Computed values

## SrTiO3 (P21/m), +3% uniaxial strain along [001]
HISS results
computed smallest valence-to-conduction band gap at the same k-point: 6.696 eV
expt.: unstrained SrTiO3 (Pm-3m): smallest direct gap 3.85 eV (spectroscopic ellipsometry at room temperature)

## mercuric hexafluorosilicate (R-3)
HSE06 results
computed smallest valence-to-conduction band gap at the same k-point: 5.564 eV
Hill shear modulus: 13.92 GPa
VRH Young's modulus: 33.80 GPa
single-crystal elastic constant C11: 34.45 GPa
single-crystal elastic constant C12: 1.02 GPa
single-crystal elastic constant C13: 18.11 GPa

## Cd3MgSe3Te (P3m1)
LDA results
computed smallest valence-to-conduction band gap at the same k-point: 0.551 eV

## Be2Mg2Se3Te (R3m), +2% uniaxial strain along [1-100]
LDA results
computed smallest valence-to-conduction band gap at the same k-point: 0.981 eV

## Al4P2AsSb (R3m), -1.5% biaxial strain in the (0001) plane
HSE06 results
computed smallest valence-to-conduction band gap at the same k-point: 1.470 eV

## Li2NaAuO (P4/mmm)
SCAN0 results
computed smallest valence-to-conduction band gap at the same k-point: 2.936 eV

## SrCO3 (R32)
DD-PBE0 results
computed smallest valence-to-conduction band gap at the same k-point: 8.634 eV

## anatase HfO2 (I41/amd), at 6 GPa
GGA-PBEsol results
computed smallest valence-to-conduction band gap at the same k-point: 4.672 eV
expt.: HfO2 (phase not stated) at ambient pressure: smallest direct gap 5.9 eV

## ZrTi2Ni3Si3 (P3m1), +3% biaxial strain in the (0001) plane
TASK results
computed smallest valence-to-conduction band gap at the same k-point: 1.306 eV

## Rb2ThSnS4 (P2/m)
MGGAC results
computed smallest valence-to-conduction band gap at the same k-point: 2.014 eV

## SnSi2 (I4_1/amd), -0.8% biaxial strain in the (110) plane
PBEsol0 results
computed smallest valence-to-conduction band gap at the same k-point: 1.118 eV

## Rb2ZnSnTe4 (I-42m)
r²SCAN results
computed smallest valence-to-conduction band gap at the same k-point: 1.381 eV